Computed values

NiGeO₃ [R3̄, #148], neutral O monovacancy
functional: r²SCAN+U with the RPA's correction
RPA-corrected oxygen vacancy formation energy: 5.02 eV

Mn₂FeAl₃ [C2/m, #12]
functional: r2SCAN
theoretical density: 5.03 g/cm3
energy above the convex hull of competing phases: 7 meV per atom
atomisation energy per atom: 3.95 eV atom⁻¹
total DOS at the Fermi energy: 0.57 per eV per atom

Ba3ZnO4 [Pnma]
functional: an optimally tuned hybrid with spin-orbit coupling
calculated electronic band gap: 4.97 eV

Mg3Rh2Cd3 [P-62m], (11-21) surface
functional: r2SCAN
γ_surf: 1.05 J/m^2

Ba₇Bi₃O₂ [I4/mmm, #139]
functional: r2SCAN
bulk modulus B0: 35 GPa

CuSbS₂(001) surface [Pnma, #62]
functional: r2SCAN
ionization potential (IP): 4.88 eV
observed: CuSbS2 (Pnma): ionisation energy = 4.98 eV (surface cleaned in vacuo, no thermal treatment, Sb- and S-rich surface, XPS)

IrPS [P2₁3, #198]
functional: HSE06
calculated minimum direct energy gap: 3.18 eV
calculated band-gap energy (incl. SOC): 2.65 eV

CdSiP₂ [P4̄m2, #115]
functional: r²SCAN+rVV10
bulk modulus B0: 85 GPa
observed: CdSiP2 (chalcopyrite, I-42d): bulk modulus = 97 GPa

marcasite-type NiSe₂ [Pnnm, #58]
functional: r2SCAN
theoretical density: 6.42 g/cm3
energy above the convex hull of competing phases: -32 meV per atom
atomisation energy per atom: 3.56 eV atom⁻¹
observed: density = 6.72 g/cm³ (kullerudite, calculated from cell, X-ray)

K₃MnV₂O₈ [C2/m, #12]
functional: r²SCAN+U
heat of formation: -2.34 eV atom⁻¹

Hf₃TiSn₄O₁₂ [Pm, #6]
functional: HSE06
calculated band-gap energy (incl. SOC): 3.44 eV

Cd5TeS4 [I-4m2], neutral S vacancy
functional: r2SCAN
change in net magnetic moment per vacancy: 0.00 μB

Y₄Ga₂O₉ [P2₁/c, #14], ion: H, by: interstitial, directions: 3
functional: a learned potential (on structures that it relaxed and DFT didn't)
energy barrier for interstitial hydrogen migration in three dimensions from a machine-learned interatomic potential: 0.924 eV

Cd₃(BO₃)₂ [P1̄, #2]
functional: HSE06
calculated minimum direct energy gap: 3.59 eV

Dy4InSe3 [I4/mmm]
functional: r²SCAN+rVV10
volume per atom: 24.8 Å3/atom

cuprostibite (Cu₂Sb)
functional: PBEsol
heat of formation: 0.01 eV atom⁻¹
observed: formation enthalpy = -12.6 kJ/mol, or -0.0435 eV/atom (γ)

MgPd₅Bi [P4/mmm, #123]
functional: r2SCAN
volume per atom: 17.4 Å3/atom

CuHg₂GaSe₄ [I4̄2m, #121]
functional: r2SCAN
heat of formation: -0.40 eV atom⁻¹

BaNbS₃(213̄0) surface [P6₃/mmc, #194]
functional: r²SCAN+rVV10
γ_surf: 0.49 J/m^2

HoRh₆Sb₄ [P6̄m2, #187]
functional: r2SCAN
bulk modulus B0: 169 GPa

Dy2Ho2Ir3 [I213], no spin
functional: r2SCAN
heat of formation: -0.87 eV atom⁻¹

FeCo4Ni4 [I4/mmm], (301) surface
functional: PET-MAD
machine learning force field (MLFF) energy of nondissociative CO adsorption at MLFF-relaxed geometries: -2.39 eV

zircon (ZrSiO₄)
functional: r²SCAN+rVV10
heat of formation: -3.48 eV atom⁻¹
observed: formation enthalpy = -2031.5 kJ/mol (zircon, 298 K)

Bi₂SbSe(101̄4) surface [R3̄m, #166]
functional: r²SCAN+rVV10
E_vac − EF: 3.92 eV

CrSiSe₃ [R3̄, #148]
functional: r²SCAN+rVV10
heat of formation: -0.67 eV atom⁻¹

TiNbFe₄ [P3̄m1, #164]
functional: r2SCAN
total magnetic moment per atom: 1.33 μB/atom

SrPH [Pnma, #62]
functional: HSE06
volume per atom: 21.0 Å3/atom

CuScSeS [C2/m, #12]
functional: r²SCAN+rVV10
volume per atom: 19.3 Å3/atom

rutile-type ZrO₂
functional: r²SCAN+rVV10
volume per atom: 12.8 Å3/atom
observed: ZrO2 (P21/c): volume = 11.74 Å³/atom (diffraction)

Sc₄S [R3̄m, #166]
functional: r²SCAN+rVV10
volume per atom: 22.6 Å3/atom

beta′-MoO₃(001) surface
functional: r²SCAN+U
energy of adsorption Ead of H bound to an anion: -0.96 eV

Sm2CoC [Immm]
functional: r2SCAN
heat of formation: -0.24 eV atom⁻¹